We ran r2SCAN on an isolated sheet of HfSSe [P3m1, #156] (5L) and found that its calculated energy gap is 0.86 eV.
Experimentally, Se (P3121) has a band gap of 1.85 eV. When t-Se is calculated with r2SCAN, the calculated energy gap is 1.24 eV.